formula & space group & system & functional & mean atomic volume [Å³/atom] & experiment \\
\hline
MoPd & Pmma & - & OFR2 & 14.8 & - \\
Zr$_{5}$WZn$_{2}$ & I4/mmm & - & DFT-PBEsol & 18.8 & - \\
Cs2NaCoC6N6 & Fm-3m & - & DFT-PBEsol & 19.9 & - \\
YCu$_{2}$Sn$_{2}$ & P4/nmm & - & DFT-HSE06 & 20.5 & - \\
YIn$_{5}$AlN$_{7}$ & R3m & -1% biaxial strain in the (0001) plane & DFT-r2SCAN & 12.1 & - \\
BaCuTeO6 & P312 & - & DFT-r2SCAN & 14.7 & - \\
galena (PbS) & Fm-3m & +0.5% biaxial strain in the (110) plane & DFT-PBEsol & 25.8 & unstrained PbS (Fm-3m): volume = 25.98 Å³/atom (200 K, diffraction) \\
ZrNb$_{2}$MoS$_{8}$ & Imm2 & - & rev-vdW-DF2 & 19.5 & - \\
K2NiF4-type calcium orthogermanate & - & +1.5% biaxial strain in the (001) plane & PET-OMat-S (machine-learned potential) & 12.3 & unstrained Ca2GeO4 (Pnma): volume = 14.46 Å³/atom (295 K, diffraction) \\
InAl$_{3}$N$_{3}$Sb & Cm & - & DFT-HSE06 & 16.1 & - \\
Hf$_{3}$GaC & Pm$\bar{3}$m & - & DFT-r2SCAN & 17.4 & - \\
Hf$_{2}$ZnC & P6$_{3}$/mmc & - & DFT-PBEsol & 15.9 & - \\